DFT results

When monoclinic germanium tetrahydride (space group C2/c) is calculated with r2SCAN+rVV10, the calculated band gap is 1.45 eV.
We ran HSE on orthorhombic silver tetrathiophosphate (space group Pmn21) (-3.6% uniaxial strain along [010], other dimensions held) and found that its calculated band gap is 2.44 eV. Experiment gives unstrained Ag3PS4 (Pmn21) a band gap of 2.43 eV (powder, diffuse reflectance).
When tetragonal copper peroxide (space group P42/mnm) is calculated with SevenNet-0 (machine-learned potential) (remark: doubtful: it includes the strain energy of another functional's geometry), the formation enthalpy is -0.13 eV per atom.
When tetragonal MgZrNi2 (space group P4/mmm) (P4/mmm order with 67% unlike pairs) is calculated with PET-OMat-S (machine-learned potential), the ΔE relative to the Fm-3m configuration is 74.39 meV/atom.
When tetragonal Hg4AgAl3 (space group P4/mmm) is calculated with r²SCAN, the density of states within about 0.2 eV of the Fermi energy is 0.361 states/eV per atom.
We ran PET-OMAD-S (machine-learned potential) on orthorhombic Ca4ZnCu5Sn2 (space group Amm2) and found that its cell volume per atom is 18.8 Å3/atom.
We ran r²SCAN on tetragonal triuranium silicide (space group I4/mmm) (started as C2/m) and found that its formation enthalpy is -0.26 eV per atom. As measured, U3Si (I4/mcm) has a formation enthalpy of -22 kcal/mol (298 K).
We ran r²SCAN on Zr3Hf2TiGe2P (space group Amm2) (Amm2 order with 33% unlike pairs) and found that its cell volume per atom is 18.6 Å3/atom.
When trigonal Sc2CuAl3 (space group P3m1) is calculated with N12, the cell volume per atom is 17.5 Å3/atom.
We ran HSE on rhombohedral RuPd2Si4 (space group R-3m) and found that its density of states within about 0.2 eV of the Fermi energy is 0.293 states/eV per atom.
When hexagonal krypton (space group P63/mmc) (+2% uniaxial strain along [1-100], other dimensions held) is calculated with HSE06+D3 (remark: without LO-TO splitting), the highest phonon wavenumber at q = 0 (without LO–TO splitting) is 38 1/cm.
We ran GGA-PBEsol on wurtzite-stannite MgCu2SiS4 (-0.5% biaxial strain in the (001) plane) and found that its effective mass of electrons is 0.23 m_e.